First-principles data

With RPBE, we obtain for HfPtSi [F-43m] (+1.5% biaxial strain in the (111) plane, other dimensions held) a calculated VBM–CBM gap of 1.06 eV.
With SCAN, we obtain for AuCu3-type lanthanum tristannide (remark: doubtful) an electronic DOS in a window of about ±0.4 eV centered on the Fermi energy of 0.504 states/eV per atom.
Calculations on KTaO3 [Pm-3m] (at 2 GPa) with DFT (PBEsol) yield a volume of 12.6 Å³/atom. Experimentally, KTaO3 (Pm-3m) at ambient pressure has a volume of 12.69 Å³/atom (298 K, diffraction).
Calculations on CuAl2-type CuIn2 with DFT-LDA yield a formation energy of -0.02 eV atom⁻¹.
Calculations on δ-AuSn [P63/mmc] (+0.8% biaxial strain in the (11-20) plane) with DFT (PBEsol) yield a dimensionless electron–phonon coupling λel-ph of 0.490 and a mean free path le of conduction electrons at 300 K of 10.45 nm.
With DFT (PBEsol), we obtain for Cu2Al3 [P-3m1] (+1% biaxial strain in the (0001) plane) an electron-phonon resistivity at 300 K of 8.5 μΩ cm.
With PET-MAD-S 1.6 (machine-learned potential), we obtain for platinous sulfide [P4_2/mmc] (under an applied pressure of 8 GPa) a volume of 17.5 Å³/atom. In the lab, PtS (P42/mmc) at ambient pressure shows a volume of 18.36 Å³/atom (diffraction).
With DFT (PBEsol), we obtain for antifluorite Rb2Se [Fm-3m] (at 1 GPa) a bulk elastic modulus of 20 GPa.
With DFT (PBEsol), we obtain for CuPt-ordered InGaP2 a volume of 22.7 Å³/atom.
Calculations on HfPdSi [Pnma] with DFT-LDA yield a formation energy of -1.03 eV atom⁻¹.
With DFT (PBEsol), we obtain for CaB6 [Pm-3m] a Hill-averaged shear modulus GH of 84.25 GPa, a VRH-averaged elastic modulus E of 213.5 GPa, an elastic stiffness coefficient c11 of 439.5 GPa, an elastic stiffness coefficient c12 of 9.29 GPa, an elastic stiffness coefficient c44 of 39.55 GPa and a Poisson's ratio (Voigt–Reuss–Hill average) of 0.267. Measurements on it find a Young's modulus of 452 GPa (CaB6 type).
Calculations on rutile ZnF2 [P42/mnm] with DFT (PBEsol) yield an elastic stiffness coefficient c33 of 199.3 GPa, an elastic stiffness coefficient c44 of 34.64 GPa and a Poisson's ratio (Voigt–Reuss–Hill average) of 0.358. In experiments on ZnF2 (P42/mnm), the C33 is 192.2 GPa, the C44 is 39.5 GPa and the Poisson's ratio is 0.334 (rutile, 296 K, Hill average from single-crystal elastic constants, ultrasonic pulse).